Within DFT-PBE, rhombohedral LiNbO3 (space group R3c) is found to have a lowest optical-branch frequency at the BZ center (negative for an imaginary mode) of 143.4 cm⁻¹.
Within DFT-PBE, hexagonal Ge2MoTi (space group P-6m2) (ε_biax = +0.8% in the (0001) plane) is found to have a V/N of 16.3 Å3/atom.
monoclinic Ge6Si5Sn (space group C2) was studied in PET-OMAD-S (machine-learned potential), where its lowest optical-branch frequency at the BZ center (negative for an imaginary mode) equals 62.17 cm⁻¹.
Within DFT-PBEsol, orthorhombic AuIrLa2Si2 (space group Imm2) (+3% [100] uniaxial strain) is found to have a distance from Au to its farthest first-shell neighbor of 2.488 angstrom and a mean strain normal to the load axis of -0.904 %.
An atomically thin sheet of GaInSSe (in-plane uniaxial ε = +4.8%, ⊥ shortest lattice translation) was studied in DFT (r2SCAN) (remark: doubtful), where its E_vac − E_VBM equals 6.34 eV.
Within DFT-PBE, rhombohedral Cu3SSe3Ta (space group R3m) (+1.5% (11-20) biaxial strain, out-of-plane dimension fixed) is found to have a calculated electronic band gap of 1.62 eV.
Within DFT-PBEsol, hexagonal PSTiW (space group P-6m2) is found to have a mass density of 8.004 g/cc, an average nearest-neighbor distance ⟨dNN⟩ of 2.442 angstrom, a length of lattice vector a of 3.684 angstrom, a unit-cell edge length c of 10.40 angstrom and an average distance from the P site to its 6 nearest neighbors of 2.402 angstrom.
cubic MoSiTi (space group F-43m) was studied in DFT (r2SCAN), where its V/N equals 17.6 Å3/atom.
MnAl2Te4 (space group Fmm2) (-2.4% biaxial strain in the (001) plane) was studied in AM05+U, where its maximum site-projected spin moment equals 4.485 Bohr magnetons.
Within DFT (LDA), MgZn2Te3 (space group P3m1) (+0.8% biaxial strain in the (11-20) plane) is found to have a calculated electronic band gap of 1.10 eV.
Within DFT (LDA), hexagonal MoSeTe (space group P6_3mc) is found to have a V/N of 22.1 Å3/atom.
Within DFT-PBEsol, tetragonal Ag2GaInS4 (space group I-4) is found to have an elastic constant C33 of 80.28 GPa, an elastic constant C44 of 24.86 GPa, a polycrystalline Poisson's ratio ν (Hill average) of 0.373, a longitudinal sound velocity vl (polycrystalline) of 4.347 km/s, a transverse elastic wave velocity in the polycrystal of 1.959 km/s and a θD^el of 233.4 K.
Within DFT-PBEsol, Mg2GaAl3O8 (space group Cm) is found to have a length of lattice vector a of 16.88 angstrom, a length of lattice vector b of 3.113 angstrom, a unit-cell edge length c of 5.393 angstrom, a mass density of 3.858 g/cc, an average nearest-neighbor distance ⟨dNN⟩ of 1.905 angstrom and an angle between the a and c axes of the conventional cell of 96.11 degrees.
LiPd2Mg (space group Fm-3m) was studied in DFT-PBE, where its bulk modulus B0 equals 85 GPa.
tetragonal MoN2Ti (space group P4/mmm) was studied in MACE-MPA-0 (machine-learned potential), where its elastic constant C44 equals 38.73 GPa, its polycrystalline Poisson's ratio ν (Hill average) equals 0.370, its longitudinal sound velocity vl (polycrystalline) equals 7.282 km/s, its transverse elastic wave velocity in the polycrystal equals 3.307 km/s and its θD^el equals 518.9 K.
tetragonal Hg8PdV3 (space group P4/mmm) was studied in MACE-MPA-0 (machine-learned potential), where its enthalpy of formation equals 0.28 eV/atom.
CsCl-type LiAg (space group Pm-3m) (+2% uniaxial strain along [110], other dimensions held) was studied in PET-OMat-S (machine-learned potential), where its strain energy equals 1.282 meV per atom and its uniaxial normal stress (compression negative) equals 1.270 GPa.
orthorhombic B2CoW2 (space group Immm) (6 GPa) was studied in PET-MAD-S 1.6 (machine-learned potential), where its V/N equals 10.0 Å3/atom. Experimentally, B2CoW2 (Immm) at ambient pressure has a volume of 10.26 Å³/atom (diffraction).
tetragonal Al2AsP (space group P-4m2) (under uniaxial strain of +3% in the [001] direction, other dimensions fixed) was studied in PBE0@PBE, where its calculated minimum direct band gap equals 2.849 eV.
orthorhombic CaO6PbTi2 (space group Imm2) was studied in rSCAN (remark: doubtful), where its CBM effective mass equals 0.91 mₑ.
TiHf2VO8 (space group P2) was studied in MACE-MPA-0 (machine-learned potential) (remark: without LO-TO splitting), where its maximum zone-center phonon frequency (no LO-TO splitting) equals 736 cm⁻¹.
Within DFT-PBE, tetragonal As2EuPdPt (space group P4/nmm) (ε_biax = +3% in the (001) plane) (remark: doubtful) is found to have a DOS near EF (about ±0.2 eV) of 0.952 states/eV per atom and a spin polarization near EF of 51.13 %.
Within optB88-vdW, hexagonal AlHfN3Ru3 (space group P-6m2) is found to have a DOS near EF (about ±0.4 eV) of 0.492 states/eV per atom.
Within DFT-PBEsol, cubic GaPt2W (space group Fm-3m) (remark: doubtful: the cell is unstable against strain in DFT) is found to have an elastic constant C11 of 178.9 GPa, an elastic constant C12 of 281.6 GPa and an elastic constant C44 of 27.91 GPa.
Cd2HgSeTe2 (space group P3m1) (-0.75% biaxial strain in the (0001) plane) was studied in DFT (LDA), where its calculated electronic band gap equals 0.00 eV.
BaCd4La (space group F-43m) was studied in DFT (r2SCAN) (remark: doubtful: it includes the strain energy of another functional's geometry), where its enthalpy of formation equals -0.31 eV/atom.
rhombohedral BaPb3 (space group R-3m) (-1% [0001] uniaxial strain) was studied in DFT (LDA), where its length of lattice vector a equals 7.209 angstrom, its unit-cell edge length c equals 24.94 angstrom, its mass density equals 10.11 g/cc, its average nearest-neighbor distance ⟨dNN⟩ equals 3.325 angstrom, its shortest Ba–neighbor distance in the first coordination shell equals 3.535 angstrom and its distance from Ba to its farthest first-shell neighbor equals 3.616 angstrom. Measurements on unstrained BaPb3 (Mg3In type, R-3m) find a density of 9.62 g/cm³ (single crystal, X-ray density, single-crystal X-ray diffraction). Measurements on unstrained BaPb3 (hR9, R-3m) find a = 7.287, c = 25.77 Å.
Within DFT-PBE, hexagonal Ag2Hg (space group P6_3/mmc) is found to have a DOS near EF (about ±0.2 eV) of 0.311 states/eV per atom and an energy difference ΔE with respect to the P6/mmm phase of -30.23 meV per atom.
Within DFT-PBEsol, orthorhombic ScTaVZr (space group Pmm2) is found to have a V/N of 18.5 Å3/atom.
Within rVV10, cubic FeSb2 (space group Pa-3) is found to have a DOS near EF (about ±0.4 eV) of 1.142 states/eV per atom, a spin polarization near EF of -57.74 %, a maximum site-projected spin moment of 1.790 Bohr magnetons and an energy difference ΔE with respect to the Pnnm phase of 167.6 meV per atom.
Within DFT-PBE, trigonal Co2NiRu3 (space group P-3m1) is found to have a DOS near EF (about ±0.2 eV) of 1.363 states/eV per atom, a spin polarization near EF of -7.63 % and a maximum site-projected spin moment of 1.270 Bohr magnetons.
rhombohedral C2NbSc (space group R-3m) (ε_biax = -1% in the (0001) plane) was studied in MACE-MPA-0 (machine-learned potential), where its strain energy equals 3.164 meV per atom and its average in-plane stress (tensile positive) equals -4.288 GPa.